First-principles data

Fe14AlGe (space group Cmmm)
functional: WC
calculated bandgap: 0.0 eV

La3Pd2Ge2 (space group Immm)
functional: r2SCAN meta-GGA
density: 7.207 g/cm3
⟨d_NN⟩: 2.806 Å
cell parameter a: 4.311 Å
cell length b: 4.497 Å
cell parameter along the c axis: 18.42 Å
mean bond length between the Pd site and its 3 nearest neighbours: 2.614 Å

Al6Te7Se (space group Pm), P = 0.5 GPa
functional: rev-vdW-DF2
DOS within ~0.4 eV of E_F: 0.207 states/eV per atom

TiAg (space group Pm-3m)
functional: r2SCAN meta-GGA
volume: 17 Å3/atom
experiment: TiAg (P4/mmm): volume 17.17 Å³/atom (diffraction)